| Crystal | Symmetry | Case | measured | Functional | Cell volume per atom [A^3/atom] |
|---|---|---|---|---|---|
| CaCl2 | Fm-3m | - | CaCl2 (Pnnm): volume 28.09 Å³/atom (diffraction) | revTPSS | 25.3 |
| Al3N2As | P3m1 | - | - | PET-MAD-S 1.6 (machine-learned potential) | 13.6 |
| B3PAsSb | Imm2 | - | - | PBEsol | 14.2 |
| alpha-Ti | - | biaxially strained by -0.8% in the (0001) plane | unstrained Ti (P63/mmc): volume 17.66 Å³/atom (diffraction) | WC | 16.7 |